First-principles data

Calculations on ice VIII (H2O) (I41/amd) (-0.5% biaxial strain in the (001) plane) with GW (G₀W₀@PBE) yield a calculated electronic band gap of 8.6 eV. Experimentally, unstrained H2O (ice, P63/mmc) has an optical gap of 7.4 eV (ultraviolet absorption edge).
With DFT (r2SCAN), we obtain for SiS2 (P42/mnm) a calculated electronic band gap of 0.4 eV.
Calculations on HfSc2SrO6 (Imm2) (external pressure of 16 GPa) with CHGNet 0.3.0 (machine-learned potential) yield a V/N of 12 Å3/atom.
With PET-MAD-S 1.6 (machine-learned potential), we obtain for PbLi2PSb (P4mm) a V/N of 23 Å3/atom.
With DFT-PBEsol, we obtain for Ni3PdGe4 (Pm) (-1% uniaxial deformation along [100]) a unit-cell edge length a of 5.371 angstrom, a b-axis length of 3.492 angstrom, a c-axis lattice parameter of 5.884 angstrom, a volumetric mass density of 8.622 g/cm^3, an average nearest-neighbour interatomic distance of 2.361 angstrom and a minimum distance from Ge to its nearest neighbors of 2.297 angstrom.
With DFT-PBEsol, we obtain for Sr2Cl2BrI (R3m) (under biaxial strain of +3.6% in the (0001) plane, other dimensions fixed) a calculated electronic band gap of 3.9 eV.
Calculations on ZrWTa4C6 (P3m1) with PET-OMAD-S (machine-learned potential) yield a lowest zone-center optical phonon frequency (negative if imaginary) of 62.76 cm⁻¹.
With DFT-PBE, we obtain for AlFeLa2O6 (I4/m) (remark: doubtful: the run may have ended in a false, metastable or unconverged electronic or spin state) a V/N of 11 Å3/atom.
With HSE06@PBE, we obtain for SnGeSi2O8 (Pm) (-2.25% biaxial strain parallel to (100)) a calculated lowest direct bandgap of 4.665 eV.
With PBE0@PBE, we obtain for zinc-blende GaN (F-43m) a calculated lowest direct bandgap of 3.658 eV. In the lab, GaN (F-43m) shows a band gap of 3.3 eV (zincblende, 0 K, direct).
With PET-OMAD-S (machine-learned potential), we obtain for NaLiSc2Te4 (P4/mmm) a formation energy of -1.1 eV/atom.
Calculations on CoVHf2 (P4/mmm) with MACE-MPA-0 (machine-learned potential) yield a V/N of 17 Å3/atom.
With DFT (LDA), we obtain for TaNbO5 (Pm) (remark: doubtful) an average electron effective mass of 0.50 m₀.
Calculations on NiPt2Co (Cmmm) (+1.5% biaxial strain parallel to (100)) with DFT-PBEsol (remark: not the ground state) yield a calculated electronic band gap of 0.0 eV.
With PET-OMat-S+D3(BJ) (machine-learned potential), we obtain for CsPbI2Br (Pmmm) (started as Pmmm) a formation energy of -1.3 eV/atom.
Calculations on HfSiO4 (F-43m) with DFT-PBE yield a lowest zone-center optical phonon frequency (negative if imaginary) of 52.38 cm⁻¹ and an average high-frequency dielectric constant of 2.233. When HfSiO4 (phase not stated) is measured, the electronic permittivity is 3.8.
Calculations on WPbO5 (Pm) with MACE-MPA-0 (machine-learned potential) (remark: without LO-TO splitting) yield a highest optical phonon frequency at Γ of 882 cm⁻¹.
With DFT (r2SCAN), we obtain for rock salt GeSe a V/N of 22 Å3/atom. Experimentally, GeSe (Pnma) has a volume of 22.57 Å³/atom (diffraction).
Calculations on Be2KBO3F2 (R32) (-1.6% uniaxial deformation along [11-20]) with DFT-PBEsol yield an elastic strain energy of 1.978 meV per atom and a tension-positive uniaxial stress of -3.194 GPa.
With r2SCAN+rVV10, we obtain for HfGe3O8 (Cmmm) a V/N of 10 Å3/atom.
With PW91, we obtain for NbVCB (R3m) (+1% uniaxial deformation along [0001]) a V/N of 11 Å3/atom.
With DFT-PBEsol, we obtain for La2PtSi6 (Amm2) (-2.4% biaxial strain in the (001) plane, other dimensions held) a N(E) within ~0.2 eV of E_F of 0.355 states/eV per atom, an elastic strain energy of 16.31 meV per atom and a mean biaxial stress (tension positive) of -5.705 GPa.
With DFT (r2SCAN), we obtain for Al3CuNi (P3m1) a N(E) within ~0.2 eV of E_F of 0.191 states/eV per atom.
Calculations on VCo3AsO8 (C2/m) with DFT (r2SCAN) yield a max. atomic spin moment m_s of 2.690 μ_B.
With DFT (LDA), we obtain for B1 BaS (external pressure of 2 GPa) a calculated electronic band gap of 1.8 eV. Experiment gives BaS (rock salt, Fm-3m) at ambient pressure a band gap of 3.8 eV (indirect).
Calculations on PdIr3GeSi3 (Pm) with DFT-PBE yield a V/N of 15 Å3/atom.
Calculations on Cd2SeTe (P3m1) (+2.25% biaxial strain parallel to (0001)) with SevenNet-l3i5 (machine-learned potential) yield a lowest zone-center optical phonon frequency (negative if imaginary) of 30.97 cm⁻¹.
With PET-OMAD-S (machine-learned potential), we obtain for NbSnS2 (P63/mmc) (at 6 GPa) a V/N of 19 Å3/atom. When NbSnS2 (P63/mmc) at ambient pressure is measured, the volume is 20.78 Å³/atom (diffraction).
Calculations on TaVO4 (Cmc21) (external pressure of 5 GPa) with LDA+U yield a magnetization M of 0.3 Bohr magnetons per atom.
With DFT-PBE, we obtain for Ga3AlO6 (Cm) (+2% strain along the [001] axis, no transverse cell relaxation) an average nearest-neighbour interatomic distance of 1.889 angstrom, a minimum distance from Ga to its nearest neighbors of 1.861 angstrom and a longest Ga–X distance (X = first-shell neighbor) of 2.114 angstrom.
Calculations on TiO2 (P42/mnm) (lattice parameters set to SnO2 values) with DFT-PBE yield a G_H of 53.17 GPa, a Hill-averaged Young's modulus of 123.5 GPa, an elastic stiffness c11 of 103.8 GPa, an elastic stiffness c12 of -2.60 GPa and an elastic stiffness c13 of 77.35 GPa. Experiment gives unstrained TiO2 (P42/mnm) a Young's modulus of 285.1 GPa (Hill average of measured elastic constants), a C12 of 175 GPa (single crystal, 300 K) and a C13 of 147 GPa (single crystal, 300 K). Experiment gives unstrained TiO2 (rutile, P42/mnm) a shear modulus of 112.04 GPa (single crystal, 298 K, Hill average from single-crystal constants, ultrasonic pulse) and a C11 of 271.43 GPa (single crystal, 298 K).
With PET-OMAD-S (machine-learned potential), we obtain for Cd3B2Si3C2 (P-6m2) a lowest zone-center optical phonon frequency (negative if imaginary) of -164.3 cm⁻¹.